Simulation summary

## Mg4Ni2PdCu (C2/m)
GGA-PBEsol results
atomic volume: 14.5 Å^3/atom

## Nb6FeAs2(10-10) (P-62m), d_slab = 18.3 Å
HSE06 hybrid DFT results
calculated bandgap energy: 0.00 eV

## V2Mo(110) (I4/mmm), d_slab = 6.4 Å
mBEEF results
work function φ: 4.81 eV

## Al3PAs2(100) (Cmc21), d_slab = 11.9 Å
DFT-LDA results
E_vac − E_CBM: 3.91 eV

## Cu8P(100) (I4/mmm), d_slab = 3.8 Å
r2SCAN meta-GGA results
average distance from each atom to its closest neighbor: 2.408 angstrom
distance between the top and bottom atomic planes of the slab: 2.373 angstrom
minimum distance between any two atoms: 2.358 angstrom

## lead(IV) oxide (Pnma)
GGA-PBEsol results
atomic volume: 13.4 Å^3/atom
lab value: PbO2 (P42/mnm): volume = 13.88 Å³/atom (diffraction)

## Y2CuSe (R-3m), La-on-Y substitution (La_Y), 1-in-14 replacement
SOGGA results
DOS within ~0.4 eV of E_F: 0.747 states/eV per atom

## Ti2TaNbC3 (R3m), (11-20) surface, 6.2 Å film
r2SCAN meta-GGA results
DOS within ~0.2 eV of E_F: 0.574 states/eV per atom

## sodium nickelate (P21/c)
r2SCAN+rVV10 results
atomic volume: 9.7 Å^3/atom
lab value: NaNiO2 (C2/m): volume = 9.98 Å³/atom (diffraction)

## TiNbCSn (P-3m1), neutral Nb vacancy (V_Nb), 32-site supercell, all Δμ = 0 relative to the elemental phases
r2SCAN+SOC results
ΔE_f: 2.58 eV

## cubic perovskite strontium ferrate(IV)
DFT-LDA results
DOS within ~0.4 eV of E_F: 0.282 states/eV per atom
spin polarization around the Fermi energy: -36.40 %
largest on-site spin moment: 2.721 μ_B
lab value: ordered moment = 2.7 μB (perovskite, for Fe, 77 K, helical spin structure)

## Pt2NiCu5 (P-4m2)
HSE06 hybrid DFT results
remark: doubtful: the cells may be in different spin or electronic states, so their differences needn't come from the stated change
DOS within ~0.4 eV of E_F: 0.365 states/eV per atom

## SrY2F8(001) (C2), d_slab = 15.4 Å
HSE12 results
VBM depth below vacuum: 9.94 eV

## FePtCu2(110) (P4mm), d_slab = 3.8 Å
GGA-PBEsol results
surface formation energy: 2.13 J m⁻²

## TlGeVCl6 (P312)
GGA-PBEsol results
C13: 14.26 GPa
C33: 18.97 GPa
C44: 8.88 GPa
largest on-site spin moment: 1.857 μ_B
Poisson's ratio (Voigt–Reuss–Hill average): 0.335

## ordered In0.25Ga0.25Al0.5P (Amm2), Ti-on-In substitution (Ti_In), 1-in-4 replacement
r2SCAN meta-GGA results
substitution energy: -0.12 eV